First-principles data

| Formula | Space group | System | Method | Atomic volume [Å³/atom] | experimental value |
|---|---|---|---|---|---|
| CaNb2O6 | C2/m | +0.5% biaxial strain in the (001) plane | GGA-PBEsol | 14 | unstrained CaNb2O6 (Pbcn): volume = 12.41 Å³/atom (diffraction) |
| trigonal HgGaSTe | P-3m1, No. 164 | - | vdW-DF3-opt2 | 25 | - |
| hexagonal boron nitride | - | +2.4% biaxial strain in the (0001) plane | r²SCAN+rVV10 | 9 | unstrained BN (P63/mmc): volume = 9.04 Å³/atom (diffraction) |
| cubic RhCoAl2 | Fm-3m, No. 225 | - | GGA-PBEsol | 12 | - |
| triclinic Mg3Hf2Zr4In3 | P-1, No. 2 | - | GGA-PBEsol | 21 | - |
| hexagonal TiMg2 | P6/mmm, No. 191 | - | r²SCAN | 20 | - |
| hexagonal Ta3Ti2CN4 | P-6m2, No. 187 | - | GGA-PBEsol | 10 | - |
| orthorhombic Mg2CdZnS4 | Amm2, No. 38 | - | OFR2 | 22 | - |
| Mg3CdTe4 | P-43m | - | GGA-PBEsol | 34 | - |
| tetragonal Lu3ScIn4 | I4/mmm, No. 139 | - | GGA-PBEsol | 23 | - |
| CuAl2S3Br | Cm | - | PET-MAD-S 1.6 (machine-learned potential) | 21 | - |
| rhombohedral MgTe (magnesium telluride) | R3m, No. 160 | at 1.5 GPa | r²SCAN | 33 | MgTe (P63mc) at ambient pressure: volume = 33.00 Å³/atom (diffraction) |
| trigonal RbHgBiCl6 | P312, No. 149 | - | MACE-MPA-0 (machine-learned potential) | 36 | - |
| YScW10 | C2/m | - | r²SCAN+SOC | 17 | - |
| monoclinic NaZnSO4F | C2/c, No. 15 | - | r²SCAN | 12 | - |
| rhombohedral Sb2S2Se | R3m, No. 160 | - | rev-vdW-DF2 | 25 | - |
| tetragonal Pd3Zn | I4/mmm, No. 139 | - | PET-OMAD-S (machine-learned potential) | 14 | - |
| tetragonal LuCoIrGe2 | I-4m2, No. 119 | - | rMS-RPBEl | 16 | - |
| trigonal ScAgTe2 | P-3m1, No. 164 | - | PET-OMAD-S (machine-learned potential) | 25 | - |
| trigonal AgB | P-3m1, No. 164 | - | GGA-PBEsol | 12 | - |
| tetragonal TiSi (titanium monosilicide) | P4/mmm, No. 123 | - | OFR2 | 14 | - |
| Cu2Au | Cmcm | - | r²SCAN+SOC | 14 | - |
| tetragonal CdTiTa | P4/nmm, No. 129 | - | MACE-MPA-0 (machine-learned potential) | 19 | - |
| tetragonal Ta3Mo | P4/nmm, No. 129 | - | EAM (force field) | 17 | - |